DFT results

At the r2SCANh level, In1 O6 Sr2 Ta1 [I4/m] shows an atomic volume of 13.3 Å³ per atom. Measurements on In1 O6 Sr2 Ta1 (I4/m) find a volume of 13.68 Å³/atom (diffraction).
According to a fit to the RPA's screening (on r2SCAN's bands), Au2 Cs4 O1 [I-42m] has an inverse range of the dielectric screening of 1.12 Å⁻¹.
According to r2SCAN, LiTiF3 [Pm-3m] has a maximum magnetic moment on an individual atom of 1.66 μ_B, a spontaneous magnetization of 0.00 T and an energy change from FM to the most stable non-FM ordering of -47.2 meV per magnetic atom.
At the HSE06 level, FeOF [Pmn21] shows a formation enthalpy of -2.16 eV per atom.
According to r2SCAN, Cu1 Pd6 Sc1 [Fm-3m] has an atomic volume of 15.0 Å³ per atom.
At the r2SCAN level, Pb1 Pd2 Sc2 [P4/mbm] shows a bulk elastic modulus of 104 GPa.
According to HSE06, Li2CuTaSe4 [Pma2] has a calculated energy band gap of 2.87 eV.
At the r2SCAN+U level, NiMnAl2O6 [R3] shows a formation enthalpy of -2.47 eV per atom.
According to r2SCAN+U, F5 Mn1 Na1 [C2/c] has a maximum magnetic moment on an individual atom of 2.43 μ_B, a spontaneous magnetization of 0.00 T and an energy change from FM to the most stable non-FM ordering of -1 meV per magnetic atom.
At the HSE06 level, Lu2 Nb1 O6 Rb1 [C2/m] shows a calculated energy band gap of 5.20 eV.
According to HSE06, OsAsTe [P21/c] has a calculated energy band gap of 1.96 eV.
At the r2SCAN+rVV10 level, Na1 Rb5 Se3 [Amm2] shows an atomic volume of 34.7 Å³ per atom.
According to r2SCAN, Au2 Ba1 P4 [Fddd] has a D_calc of 6.67 g cm⁻³, a formation energy ΔE_cp relative to the most competing phases of -40 meV atom⁻¹ and an atomization energy per atom of 3.79 eV per atom.
At the r2SCAN level, Be2 F8 K2 Sr1 [R-3m] shows an atomic volume of 13.1 Å³ per atom.
At the r2SCAN level, cubic perovskite SrTaO3 [Pm-3m] shows a magnetic moment per atom of 0.00 Bohr magnetons per atom.
According to r2SCAN, Co3 Na1 O6 [Cmcm] has an atomic volume of 11.3 Å³ per atom.
According to r2SCAN, F2 Mn1 [Fd-3m] has a D_calc of 3.15 g cm⁻³, a formation energy ΔE_cp relative to the most competing phases of 131 meV atom⁻¹ and an atomization energy per atom of 4.42 eV per atom. Measurements on F2 Mn1 (P42/mnm) find a density of 3.98 g/cm³ (given as specific gravity) and a cohesive energy of 4.44 eV per atom (heats of formation).
At the r2SCAN+U, with Eu²⁺ and U = 5 eV level, Eu1 F6 Ga1 Na1 [P3] shows a lowest-lying empty 4f level position calculated with r2SCAN + Hubbard U of 15.3 eV and an energy position of the topmost occupied 4f state from r²SCAN+U of 4.4 eV.
At the r2SCAN level, Cu1 O3 Si1 [Pmma] shows a mean discharge potential against lithium with a lower cut-off of 1.5 V of 2.91 V, a gravimetric Li capacity (1.5 V lower cut-off) of 384 mAh/g, a volume change on Li uptake down to 1.5 V of 20 % and a fraction of the capacity that full reduction of Cu could account for of 100 %.
At the r2SCAN+rVV10 level, Ba1 H2 O4 Sn2 [P21/m] shows a formation enthalpy of -1.76 eV per atom.
According to r2SCAN, Ga1 Li1 Pt1 Rh1 [F-43m] has an atomic volume of 13.0 Å³ per atom.
According to r2SCAN, Cu1 Fe2 Li1 S2 Te2 [P2221] has a formation enthalpy of -0.48 eV per atom.
According to PBE, Al1 Ni1 [P213] has an atomic volume of 12.4 Å³ per atom. Experimentally, Al1 Ni1 (Pm-3m) has a volume of 11.96 Å³/atom (diffraction).
According to PBE, B1 Co3 Sc1 [Pm-3m] has a maximum magnetic moment on an individual atom of 0.43 μ_B, a spontaneous magnetization of 0.20 T, an absolute value of the spin polarization at E_F of 90 % and an energy change from FM to the most stable non-FM ordering of 20 meV per magnetic atom.
At the HSE06 level, Cd1 Mg2 Mo1 O6 [R3] shows a calculated minimum direct band gap of 3.53 eV.
According to r2SCAN+U, Ba2 Mn1 O6 Tc1 [Pmn21] has a D_calc of 5.99 g cm⁻³ and a formation energy ΔE_cp relative to the most competing phases of 65 meV atom⁻¹.
According to r2SCAN+U, Fe1 O6 Sb2 [P-31m] has a bulk elastic modulus of 138 GPa.
According to r2SCAN+rVV10, Cl6 Pd1 Tl2 [Fm-3m] has a magnetic moment per atom of 0.00 Bohr magnetons per atom.
At the r2SCAN level, Si2O3(OH)2 [Ccc2] shows a D_calc of 1.83 g cm⁻³, a formation energy ΔE_cp relative to the most competing phases of 34 meV atom⁻¹ and an atomization energy per atom of 5.46 eV per atom. Measurements on Si2O3(OH)2 (monoclinic, P2/c) find a density of 2060 kg/m³.
At the r2SCAN level, O6 Sc1 Sr2 U1 [Fm-3m] shows a formation enthalpy of -3.51 eV per atom.
At the r2SCAN level, Ce2 Gd1 Si6 [P6/mmm] shows a D_calc of 5.69 g cm⁻³, a formation energy ΔE_cp relative to the most competing phases of 15 meV atom⁻¹, an atomization energy per atom of 5.08 eV per atom and an electronic DOS g(E_F) of 0.69 per eV per atom.
According to HSE06, huntite-type YGa3(BO3)4 has a calculated energy band gap of 6.73 eV.